Simulation summary

Q: What does HSE06@PBE give for the (100) surface of SnCO4 (I-4) (7.3 Å film)?
A: The ionization potential (IP) is 9.40 eV.

Q: What does DFT-r2SCAN give for the (100) surface of La2Si3N4O3 (P-421m) (3.9 Å film)?
A: The conduction band minimum below the vacuum level is 1.48 eV.

Task: estimate the DFT-PBE result for ordered PbTe0.75Se0.25 (Pm-3m, no. 221) (remark: doubtful: the cell and its end members may not have kept one structure).
Answer: alloy formation enthalpy from the Fm-3m parent compounds PbTe and PbSe 21.86 meV atom⁻¹

As measured, GeSe (Pnma) has a smallest direct gap of 1.52 eV (nanostructure, 4 layers, diffuse reflectance).
Task: estimate the DFT (LDA) result for a sheet of alpha-GeSe (Pnma) (5 layers).
Answer: theoretical direct gap Eg,dir 0.772 eV

Q: What does DFT-r2SCAN give for a (100)-oriented surface of N5NbTi2Zr2 (C2/m, no. 12) (8.9 Å thick film)?
A: The density of states within about 0.2 eV of the Fermi energy is 0.460 states/eV per atom.

Task: estimate the RPBE result for a sheet of ZrTiSn2S8.
Answer: ionization potential (IP) 6.44 eV

Task: estimate the HSE06@PBE result for a (010)-oriented surface of ordered Sr0.25Ca0.75O (C2/m, no. 12) (5.2 Å thick film).
Answer: conduction band minimum below the vacuum level 1.59 eV

Task: estimate the DFT-r2SCAN result for a Zr-on-Ta substitution (Zr_Ta) in ordered LiTa0.5Nb0.5O3 (R3, no. 146) (1 out of 4).
Answer: cell parameter a 5.152 Å, c-axis lattice parameter 13.94 Å, average distance from the impurity site to the 6 nearest atoms 2.088 Å and change in cell volume per atom 1.322 %

Q: What does r2SCAN+rVV10 give for an O-on-N substitution (O_N) (site 3 of 3) in ordered Hf0.4Zr0.6N (R-3m, no. 166) (doped with 20% oxygen)?
A: The density of states within about 0.4 eV of the Fermi energy is 0.321 states/eV per atom.

Q: What does DFT (LDA) give for FeB-type lanthanum monosilicide (Pnma, no. 62)?
A: The density of states within about 0.4 eV of the Fermi energy is 0.815 states/eV per atom.

Task: estimate the DFT-PBE result for GaAlP2 (Cm).
Answer: cell parameter a 14.44 Å, b lattice parameter 3.885 Å, c-axis lattice parameter 6.724 Å and lattice angle β of the conventional cell 117.7 °

Q: What does DFT-PBEsol give for a (100)-oriented surface of As2Ba3La (Immm, no. 71) (4.7 Å thick film)?
A: The surface energy γ is 0.40 J/m^2.

Q: What does DFT-r2SCAN give for a (10-10)-oriented surface of actinium nitride (P63mc, no. 186) (7.3 Å thick film)?
A: The nearest-neighbor distance averaged over all atoms is 2.385 Å, the film thickness t from the outermost nuclear positions is 5.013 Å and the minimum interatomic distance is 2.296 Å.

In experiments on ZrO2 (P42/nmc), the volume is 11.13 Å³/atom (diffraction).
Task: estimate the rigid-ion Morse (force field) result for tetragonal zirconia (remark: doubtful).
Answer: volume 11.0 Å³/atom

Task: estimate the PET-OMAD-S (machine-learned potential) result for a (100)-oriented surface of CrB-type yttrium monosilicide (6.4 Å thick film).
Answer: surface energy γ 1.56 J/m^2

Q: What does DFT-PBEsol give for a neutral O monovacancy (V_O) (next to 4 Zn) in ordered Mg0.5Zn0.5O (P3m1, no. 156) (32 atoms per supercell, pure elements as reference)?
A: The energy of formation is 3.94 eV.